MgZn<sub>3</sub>O<sub>4</sub> (magnesium zinc oxide) (Cmcm, No. 63) / DFT (PBEsol) / volume per atom 12.3 Å3/atom
TlFeF6 (R-3), neutral Li interstitial, 32-atom cell / PBEsol+DMFT / largest long-lived d-shell local moment in the paramagnetic state 4.819 μ_B / maximum instantaneous local moment of a d shell 4.837 μ_B
rutile MoO2 (P42/mnm), (110) surface, 6.9 Å film / DFT (r2SCAN) / work function Φ 5.80 eV [experimental value: MoO2 (P21/c): work function 5.9 eV (photoemission spectroscopy)]
K<sub>3</sub>H<sub>2</sub>F (Immm, No. 71) / DFT (r2SCAN) / volume per atom 21.0 Å3/atom
Ti<sub>4</sub>CrAlC<sub>2</sub> (titanium chromium aluminum carbide) (P-6m2, No. 187) / DFT (PBEsol) / density of states within about 0.4 eV of the Fermi energy 0.576 states/eV per atom / spin polarization near E<sub>F</sub> 16.75 % / maximum site-projected spin moment 2.222 μ_B
Mg<sub>8</sub>C<sub>8</sub>GeN<sub>15</sub> (R3m, No. 160), close pair / hybrid DFT (HSE06) / computed max. energy gap near E<sub>F</sub> 1.732 eV / computed HOMO-LUMO energy gap ΔE<sub>HL</sub> 1.595 eV / total magnetic moment per cell 2 μ_B / maximum site-projected spin moment 0.548 μ_B
TaCr2 (Fd-3m), Mn substituting for Cr, 1 in 16 / rSCAN (remark: doubtful: it includes the strain energy of another functional's geometry) / substitutional energy 0.06 eV
IrPtGe<sub>2</sub> (iridium platinum germanide) (P2<sub>1</sub>/m, No. 11) / DFT (PBEsol) / heat of formation -0.46 eV/atom
Mo3SnS5Se3 (P3m1), neutral Se-on-Mo antisite (next to 6 S), 36-atom cell / rVV10 (remark: doubtful) / total magnetic moment per cell 0.228 μ_B / maximum site-projected spin moment 0.084 μ_B
Ba<sub>5</sub>Bi<sub>2</sub>O<sub>2</sub> (barium bismuth oxide) (P4/mmm, No. 123), V<sub>Bi</sub><sup>×</sup> (12-fold site), 36-atom cell, from the pure elements / hybrid DFT (HSE06) (remark: doubtful: it includes the strain energy of another functional's geometry) / formation energy 3.66 eV
NbAs<sub>2</sub> (niobium arsenide) (C2/m, No. 12), Fe<sub>As</sub> (8-fold site), 1 in 24 / DFT (r2SCAN) / total magnetic moment per cell 1 μ_B / maximum site-projected spin moment 2.851 μ_B
Ta2Ge (I4/mcm) / DFT (r2SCAN) / heat of formation -0.33 eV/atom
Bi<sub>3</sub>Sb<sub>3</sub>Se<sub>2</sub>Te<sub>7</sub> (P1, No. 1), V<sub>Bi</sub><sup>×</sup> (next to 1 Se and 5 Te), 30-atom cell, from the pure elements / DFT (LDA) (remark: doubtful: it includes the strain energy of another functional's geometry) / formation energy 2.23 eV
LaCo<sub>3</sub>CuC (lanthanum cobalt copper carbide) (P6/mmm, No. 191), P<sub>C</sub>, 1 in 6 / r2SCAN+SOC / density of states within about 0.4 eV of the Fermi energy 0.696 states/eV per atom
Mg<sub>4</sub>In<sub>4</sub>Sn intermetallic (I4/mmm, No. 139) / rMS-RPBEl / density of states within about 0.4 eV of the Fermi energy 0.396 states/eV per atom
Pt<sub>3</sub>Al<sub>2</sub> intermetallic (P6<sub>3</sub>/mmc, No. 194), (0001) surface plane, 6.5 Å film / HSE12 (remark: doubtful) / density of states within about 0.2 eV of the Fermi energy 0.265 states/eV per atom
Bi<sub>2</sub>O<sub>2</sub>S (100) surface (Pnnm, No. 58), 7.6 Å film / hybrid DFT (HSE06) / mean nearest-neighbour (NN) spacing 2.254 Å / separation of the film's two opposite outermost atomic planes 6.138 Å / minimum atomic pair distance r<sub>min</sub> 2.074 Å
SrCuSn<sub>2</sub> intermetallic, (001)-oriented slab, about 9 Å thick, with Al for the outermost Sn / DFT (PBEsol) / work function Φ 3.67 eV
NiAlP (F-43m), (110) surface, 7.7 Å film / DFT (r2SCAN) / work function Φ 4.45 eV
Sb<sub>3</sub>GaSe<sub>6</sub> (Cmc2<sub>1</sub>, No. 36), As<sub>Se</sub> (site 1 of 4), 1 in 24 / HSE06+D3(BJ) / computed max. energy gap near E<sub>F</sub> 0.933 eV / computed HOMO-LUMO energy gap ΔE<sub>HL</sub> 0.000 eV
IrSn<sub>2</sub> intermetallic (Fm-3m, No. 225) / optB86b-vdW / density of states within about 0.4 eV of the Fermi energy 0.451 states/eV per atom
Zr<sub>5</sub>MnSb<sub>2</sub> (zirconium manganese antimonide) (I4/mcm, No. 140), (100) surface plane, 11.0 Å film / SevenNet-0 (machine-learned potential) / γ<sub>surf</sub> 1.05 J m⁻²
La<sub>2</sub>Sc<sub>4</sub>Ge<sub>3</sub>O<sub>2</sub> (101) surface (I4/mmm, No. 139), 8.4 Å film / DFT (r2SCAN) / γ<sub>surf</sub> 1.23 J m⁻²
Mg2Hf2Ti (I4/mmm), neutral Hf vacancy, 25-atom cell, from the pure elements / DFT (r2SCAN) / formation energy 2.19 eV
L10 CoPt (P4/mmm, No. 123) / hybrid DFT (HSE06) / density of states within about 0.4 eV of the Fermi energy 0.441 states/eV per atom / spin polarization near E<sub>F</sub> -47.64 % / maximum site-projected spin moment 2.391 μ_B [experimental value: ordered moment 1.7 μB (for Co, on a powder)]
Si<sub>4</sub>SeS (P-1, No. 2) / BEEF-vdW (remark: doubtful: the gap is so narrow that the bands may be inverted) / conduction-band effective mass 0.33 m_e
Sc<sub>3</sub>HfPt<sub>12</sub> intermetallic (P4/mmm, No. 123), V<sub>Pt</sub><sup>×</sup> (site 1 of 5), 32-atom cell / rMS-RPBEl / density of states within about 0.4 eV of the Fermi energy 0.543 states/eV per atom
USAs (P4/nmm), neutral As interstitial, 24-atom cell / hybrid DFT (HSE06) / total magnetic moment per cell 16.79 μ_B / maximum site-projected spin moment 2.239 μ_B
BaNi<sub>2</sub>Ga<sub>2</sub> intermetallic (I4/mmm, No. 139), (100) surface plane, 10.4 Å film / r2SCAN+rVV10 / density of states within about 0.2 eV of the Fermi energy 0.651 states/eV per atom
Sn<sub>2</sub>MnTe<sub>4</sub> (tin manganese telluride) (C2/m, No. 12), (100) surface plane, 6.8 Å film / MACE-MPA-0 (machine-learned potential) / γ<sub>surf</sub> 0.26 J m⁻²
TaNi<sub>5</sub> intermetallic (Cmmm, No. 65), (100) surface plane, 5.4 Å film / DFT (r2SCAN) / work function Φ 4.67 eV
La<sub>3</sub>InGe (lanthanum indium germanide) (Fmmm, No. 69), (110) surface plane, 11.6 Å film / HISS / density of states within about 0.2 eV of the Fermi energy 0.702 states/eV per atom